First-principles data

RuIr2Si2 in P-3m1
functional: DFT (r2SCAN)
bulk modulus K: 252 GPa

Mg3NiO4 in I4/mmm, no. 139
functional: r2SCAN+U
bulk modulus K: 175 GPa

ScIr3B in Pm-3m, no. 221
functional: r2SCAN+rVV10
bulk modulus K: 264 GPa

FePO4 in Pbca
functional: r2SCAN+U
bulk modulus K: 7 GPa
expt.: FePO4 (P3121): bulk modulus 24.2 GPa (high-pressure neutron powder diffraction)

Ca2AgO2Cl2 in I4/mmm, no. 139
functional: r2SCAN+rVV10
bulk modulus K: 81 GPa

Sc2Ni3 in Cmce, no. 64
functional: DFT (r2SCAN)
bulk modulus K: 130 GPa

BeCdSn2As4 in I-42m, no. 121
functional: r2SCAN+rVV10
bulk modulus K: 65 GPa

Mg2Cd3In6 in P-1, no. 2
functional: DFT (r2SCAN)
bulk modulus K: 45 GPa

Mg7CoMo16O32 in I-42m, no. 121
functional: r2SCAN+U
bulk modulus K: 159 GPa

L12 MnNi3
functional: DFT (r2SCAN)
bulk modulus K: 190 GPa

CaSc2O in R-3m, no. 166
functional: DFT (r2SCAN)
bulk modulus K: 62 GPa

Sc7Ir2S2 in Imm2, no. 44
functional: DFT (r2SCAN)
bulk modulus K: 98 GPa

Rb2AlF5 in P4/mmm
functional: DFT (r2SCAN)
bulk modulus K: 30 GPa

SrGe4O9 in P321
functional: DFT (r2SCAN)
bulk modulus K: 100 GPa

ZrNiZn4 in Pmma, no. 51
functional: DFT (r2SCAN)
bulk modulus K: 123 GPa

Ni3RhSi4 in P21/m, no. 11
functional: DFT (r2SCAN)
bulk modulus K: 189 GPa

Li3BiTe3 in R-3, no. 148
functional: r2SCAN+rVV10
bulk modulus K: 29 GPa

CaNi2Si in P63/mmc, no. 194
functional: DFT-LDA
bulk modulus K: 93 GPa

SrCuZnAs2 in P3m1, no. 156, spin-paired calculation
functional: r2SCAN+rVV10
bulk modulus K: 68 GPa

LiScSb in P4/nmm, no. 129
functional: r2SCAN+rVV10
bulk modulus K: 34 GPa

RbWCl6 in C2/c, no. 15
functional: DFT (r2SCAN)
bulk modulus K: 11 GPa

double perovskite Ca3TeO6
functional: DFT (r2SCAN)
bulk modulus K: 126 GPa

La2SbI2 in R-3m
functional: r2SCAN+rVV10
bulk modulus K: 24 GPa

Cs3CaCu4(SO4)8 in P1, no. 1
functional: r2SCAN+U
bulk modulus K: 32 GPa